Simulation summary

At the SevenNet-l3i5 (machine-learned potential) level, In₅AgAuCu₅ [Cm] (remark: without LO-TO splitting) shows a highest zone-center phonon frequency of 215 cm⁻¹. According to DFT-PBEsol, SrCaV2O7 [C2] (remark: without LO-TO splitting) has a highest zone-center phonon frequency of 908 cm⁻¹. At the r2SCAN+D3(BJ) level, CS₂ [P4₂/mnm] (under biaxial strain of +1.5% in the (001) plane) (remark: without LO-TO splitting) shows a highest zone-center phonon frequency of 1545 cm⁻¹. Measurements on unstrained CS2 (Cmce) find a highest zone-centre phonon of 1530 cm⁻¹ (ATR infrared). At the PET-OMat-S (machine-learned potential) level, BiTiCa₂Se₆ [R3̄] (remark: without LO-TO splitting) shows a highest zone-center phonon frequency of 207 cm⁻¹. According to MACE-MPA-0 (machine-learned potential), PbB₂Te₄ [I422] (remark: without LO-TO splitting) has a highest zone-center phonon frequency of 585 cm⁻¹. At the MACE-MPA-0 (machine-learned potential) level, Pd₃Mg₃P₄ [P4̄3m] (remark: without LO-TO splitting) shows a highest zone-center phonon frequency of 313 cm⁻¹. According to PET-OMAD-S+D3(BJ) (machine-learned potential), gray As [R-3m] (+2% uniaxial strain along [1-100], other dimensions held) (remark: doubtful: it relaxed to a cell whose proportions differ from the given one's by over 8%; without LO-TO splitting) has a highest zone-center phonon frequency of 227 cm⁻¹. In the lab, unstrained As (A7, R-3m) shows a highest zone-centre phonon of 257 cm⁻¹ (A1g mode, approximate, Raman spectroscopy). At the Stillinger-Weber (force field) level, ordered ZnSe₀.₂Te₀.₈ [I4̄m2] (remark: without LO-TO splitting) shows a highest zone-center phonon frequency of 304 cm⁻¹. At the DFT-PBEsol level, ThCr2Si2-type Pd₂BaAs₂ (remark: without LO-TO splitting) shows a highest zone-center phonon frequency of 181 cm⁻¹. At the EAM (force field) level, Cu₄AgCo₃ [Pmm2] (remark: without LO-TO splitting) shows a highest zone-center phonon frequency of 279 cm⁻¹. According to MACE-MPA-0 (machine-learned potential), BaNaNiF6 [C2] (remark: doubtful; without LO-TO splitting) has a highest zone-center phonon frequency of 432 cm⁻¹. According to DFT-PBEsol, TiCu₂F₆ [P3̄1m] (remark: without LO-TO splitting) has a highest zone-center phonon frequency of 504 cm⁻¹. According to PET-OMat-S (machine-learned potential), Al₄RhIr₂ [R3̄m] (remark: without LO-TO splitting) has a highest zone-center phonon frequency of 350 cm⁻¹. According to DFT (LDA), C15 Co₂Zr (under biaxial strain of +1.5% in the (001) plane) (remark: without LO-TO splitting) has a highest zone-center phonon frequency of 315 cm⁻¹. At the PET-OMat-S (machine-learned potential) level, MgPdPtPr [P6₃mc] (remark: without LO-TO splitting) shows a highest zone-center phonon frequency of 265 cm⁻¹. According to rVV10, C6H16ClN [P31c] (at 1.5 GPa) (remark: without LO-TO splitting) has a highest zone-center phonon frequency of 3067 cm⁻¹. At the DFT (LDA) level, Sn₂GaFe₅ [I4/mmm] (remark: doubtful: it relaxed to a cell whose proportions differ from the given one's by over 8%; without LO-TO splitting) shows a highest zone-center phonon frequency of 340 cm⁻¹. According to PET-OMAD-S (machine-learned potential), CaMgMo2N6 [P1] (remark: without LO-TO splitting) has a highest zone-center phonon frequency of 1494 cm⁻¹. According to vdW-DF2, Al₂SrS₄ [I422] (remark: without LO-TO splitting) has a highest zone-center phonon frequency of 484 cm⁻¹. At the PET-OMat-S (machine-learned potential) level, Co₂VW₂Si₄ [P3m1] (remark: without LO-TO splitting) shows a highest zone-center phonon frequency of 403 cm⁻¹. At the DFT-PBEsol level, Ba2AlSbO6 [Fm-3m] (on the lattice of Sr2AlSbO6) (remark: without LO-TO splitting) shows a highest zone-center phonon frequency of 802 cm⁻¹. At the DFT-PBEsol level, ordered Hf₀.₈Zr₀.₂Fe [P4/mmm] (remark: without LO-TO splitting) shows a highest zone-center phonon frequency of 258 cm⁻¹. At the PET-OMat-S (machine-learned potential) level, NiCo₂RuGe₂ [P3m1] (remark: without LO-TO splitting) shows a highest zone-center phonon frequency of 269 cm⁻¹. According to DFT-PBEsol, AgSrAs [Immm] (remark: without LO-TO splitting) has a highest zone-center phonon frequency of 188 cm⁻¹. According to SevenNet-0+D3(BJ) (machine-learned potential), Sc₄Pb₃O₉ [R3] (remark: without LO-TO splitting) has a highest zone-center phonon frequency of 706 cm⁻¹. According to PET-OMat-S (machine-learned potential), Ti2MnPt2CoAl2 [P-4m2] (remark: without LO-TO splitting) has a highest zone-center phonon frequency of 378 cm⁻¹. At the rVV10 level, Sn₂FeC₆P₆ [P3̄1m] (remark: without LO-TO splitting) shows a highest zone-center phonon frequency of 1231 cm⁻¹. According to HSE06+D3, tetragonal CHN (P = 1 GPa) (remark: without LO-TO splitting) has a highest zone-center phonon frequency of 3202 cm⁻¹. At the MACE-MPA-0 (machine-learned potential) level, MnBaS₂O₈ [R3̄] (remark: without LO-TO splitting) shows a highest zone-center phonon frequency of 1099 cm⁻¹. At the PET-OMat-S (machine-learned potential) level, InTi3Bi5 [P6/mmm] (remark: without LO-TO splitting) shows a highest zone-center phonon frequency of 268 cm⁻¹. According to EAM (force field), Cu₂Ag₂Pt₃ [C2/m] (remark: without LO-TO splitting) has a highest zone-center phonon frequency of 210 cm⁻¹. According to PET-OMat-S (machine-learned potential), CdBa₅ [C2/m] (remark: without LO-TO splitting) has a highest zone-center phonon frequency of 82 cm⁻¹.